First-principles data

monoclinic Ti2N2O in Cc, -3.6% (001) biaxial strain; GGA-PBEsol (remark: doubtful); directionally averaged hole effective mass (harmonic mean): 1.934 m_e
trigonal ordered Cd0.25Mg0.75S0.75Te0.25 in P3m1, +2% (0001) biaxial strain; GLLB-SC; directionally averaged hole effective mass (harmonic mean): 0.558 m_e
orthorhombic K4AgCl5 in Immm; PW91 (remark: doubtful); directionally averaged hole effective mass (harmonic mean): 3.784 m_e
rutile-type calcium dibromide; r²SCAN; directionally averaged hole effective mass (harmonic mean): 1.677 m_e; melting temperature Tm: 908.7 K; vs lab value: melting point 1015 K (CRC Handbook value)
orthorhombic tantalum(V) oxide (Ta2O5) in Cmmm, under uniaxial strain of +1.5% in the [100] direction; r²SCAN; directionally averaged hole effective mass (harmonic mean): 2.214 m_e
cubic ordered Cd0.25Zn0.75Se in P-43m; GLLB-SC; directionally averaged hole effective mass (harmonic mean): 0.270 m_e
monoclinic ordered WSe1.75Te0.25 in Cm; GFN1-xTB (tight binding); directionally averaged hole effective mass (harmonic mean): 1.108 m_e; Hill shear modulus: 48.06 GPa; polycrystalline Young's modulus (Hill): 114.4 GPa; ν_VRH: 0.190
Na4PtPdF12 in R-3m; GGA-PBE (remark: doubtful); directionally averaged hole effective mass (harmonic mean): 7.468 m_e
cubic perovskite rubidium manganese trifluoride, (001) biaxial strain, ε∥ = -4.5%, ε⊥ = 0; GGA-PBEsol (remark: doubtful); directionally averaged hole effective mass (harmonic mean): 2.347 m_e; E_strained − E_unstrained: 39.33 meV per atom
monoclinic ordered In0.375Ga0.375Al0.25N in Cm, -3% (100) biaxial strain; GGA-PBE; directionally averaged hole effective mass (harmonic mean): 0.416 m_e; E_strained − E_unstrained: 24.75 meV per atom; direction-averaged in-plane stress σip (positive for tension): -10.63 GPa
tetragonal Rb3ZnCl5 in I4/mcm; LDA (remark: doubtful); directionally averaged hole effective mass (harmonic mean): 2.574 m_e
rhombohedral ScGaIn2O6 in R3, +3.6% shear, axes [11-20] and [0001]; GGA-PBE (remark: doubtful); directionally averaged hole effective mass (harmonic mean): 2.019 m_e
orthorhombic ZrSi2O6 in C222, at p = 6 GPa; GGA-PBEsol (remark: doubtful); directionally averaged hole effective mass (harmonic mean): 1.781 m_e
Cs4HfTiCl12 in R-3m; GGA-PBEsol (remark: doubtful); directionally averaged hole effective mass (harmonic mean): 2.010 m_e
monoclinic CuGaSSe in Cc; RPBE; directionally averaged hole effective mass (harmonic mean): 0.255 m_e
monoclinic B6N5P in Cm, -2.4% (001) biaxial strain; GFN1-xTB (tight binding) (remark: doubtful); directionally averaged hole effective mass (harmonic mean): 0.577 m_e
monoclinic ordered Ga0.5Al0.5P0.75As0.25 in Pm; GGA-PBEsol; directionally averaged hole effective mass (harmonic mean): 0.227 m_e
InHfN2F in P-6m2; GGA-PBE; directionally averaged hole effective mass (harmonic mean): 0.132 m_e
HgZn5S6 in P3m1; GGA-PBE; directionally averaged hole effective mass (harmonic mean): 0.490 m_e
Bi2Te2Se, sheet; r²SCAN; directionally averaged hole effective mass (harmonic mean): 0.352 m_e
wurtzite magnesium telluride; LDA; directionally averaged hole effective mass (harmonic mean): 0.429 m_e
trigonal lanthanum scandium oxide (LaScO3) in P3m1; GGA-PBE; directionally averaged hole effective mass (harmonic mean): 1.944 m_e
cubic potassium hexachlorotellurate(IV), at p = 2 GPa; r²SCAN; directionally averaged hole effective mass (harmonic mean): 1.582 m_e
monoclinic In2Sn2O7 in C2/m, at p = 6 GPa; GGA-PBEsol; directionally averaged hole effective mass (harmonic mean): 2.409 m_e
monoclinic CuC5N3H4S in P2_1, at p = 6 GPa; r2SCAN+D3(BJ) (remark: doubtful); directionally averaged hole effective mass (harmonic mean): 1.536 m_e
Zr3GeO8 in Amm2; GGA-PBE (remark: doubtful); directionally averaged hole effective mass (harmonic mean): 1.612 m_e
orthorhombic BaPbHfZrO6 in Pmmm; GGA-PBE (remark: doubtful); directionally averaged hole effective mass (harmonic mean): 1.656 m_e
ScGa5N6 in P3m1; GGA-PBE; directionally averaged hole effective mass (harmonic mean): 0.531 m_e
SnSe in Cmcm; r²SCAN (remark: doubtful); directionally averaged hole effective mass (harmonic mean): 0.162 m_e; vs lab value: SnSe (orthorhombic, distorted NaCl, Pnma): hole mass 0.15 m_e
ordered Sn0.5Ge0.5HfO3, two-dimensional crystal; SCAN; directionally averaged hole effective mass (harmonic mean): 1.475 m_e
rhombohedral Ag2TaSbO6 in R-3, +5.4% shear, axes [1-100] and [0001]; GGA-PBEsol (remark: doubtful); directionally averaged hole effective mass (harmonic mean): 1.608 m_e
cotunnite HfO2 in Pnma; GGA-PBE; directionally averaged hole effective mass (harmonic mean): 1.059 m_e